DFT results

Ag2O7P2Pb (space group P-1); GGA-PBEsol (remark: doubtful); hole conductivity effective mass (directional harmonic mean): 6.155 m_e
HfO5W (space group I4mm), at 3 GPa; GGA-PBE; unit-cell parameter c: 9.527 Å; volumetric mass density: 5.462 g/cm3; average nearest-neighbour interatomic distance: 1.863 Å
IrTe2 (space group C2/m), -1% biaxial strain in the (001) plane; GGA-PBEsol; average volume per atom: 23.4 Å³ per atom [measured: unstrained IrTe2 (C2): volume = 23.77 Å³/atom (100 K, diffraction)]
ordered Cd0.25Zn0.75Se0.5Te0.5 (space group P-4m2); HSE06@PBE; computed band gap E_g: 1.50 eV
CaCl2 (space group Fm-3m), on the lattice of SrCl2; GGA-PBE; average nearest-neighbour interatomic distance: 3.051 Å; mean bond length between the Ca site and its 8 nearest neighbours: 3.051 Å
alpha-N4Si3 (space group P31c), -0.75% biaxial strain in the (0001) plane; SevenNet-0 (machine-learned potential); total energy per atom referenced to zero strain: 1.598 meV/atom; mean biaxial stress (tension positive): -3.339 GPa
orthorhombic GeN2Zn (space group Pna21), -2.4% biaxial strain in the (010) plane; SevenNet-0 (machine-learned potential); total energy per atom referenced to zero strain: 12.41 meV/atom; mean biaxial stress (tension positive): -7.073 GPa
O5Ta2 (space group Pmm2), +3.6% biaxial strain in the (001) plane, other dimensions held; GGA-PBEsol; average nearest-neighbour interatomic distance: 1.971 Å; minimum first-shell distance around O: 1.928 Å; distance from oxygen to the furthest atom in its first coordination sphere: 2.137 Å
ordered Hf0.25Ti0.75Si (space group Pmmm); GGA-PBEsol (remark: doubtful: the k-mesh, or the interpolation on it, may be too coarse); D(E) averaged from about 0.2 eV below to about 0.2 eV above E_F: 0.557 states/eV per atom
B2 AlRu (space group Pm-3m), -0.5% biaxial strain in the (111) plane; GGA-PBEsol; D(E) averaged from about 0.2 eV below to about 0.2 eV above E_F: 0.782 states/eV per atom; mean Fermi velocity ⟨v_F⟩: 5.636 10⁵ m/s; total energy per atom referenced to zero strain: 0.981 meV/atom; mean biaxial stress (tension positive): -2.268 GPa
Se2Zr, isolated sheet; RPBE; average two-dimensional elastic modulus E_2D: 62.09 N/m
La4Y2O9 (space group C2/m); r²SCAN; conduction-band effective mass: 1.27 m_e
AlLuO3 (space group R3m), -2% biaxial strain in the (0001) plane; PBE0@PBE; computed band gap E_g: 6.37 eV
MgPr2Ni9 (space group R3m); GGA-PBE; lattice constant a: 4.986 Å; unit-cell parameter c: 24.15 Å
Ga3AlAs4 (space group Amm2); LDA; conduction-band effective mass: 0.04 m_e
Co7Mo3Nb2W (space group R3m); GGA-PBE; D(E) averaged from about 0.4 eV below to about 0.4 eV above E_F: 1.181 states/eV per atom; spin polarization around the Fermi energy: -6.67 %; maximum spin magnetic moment on a single atom: 1.036 Bohr magnetons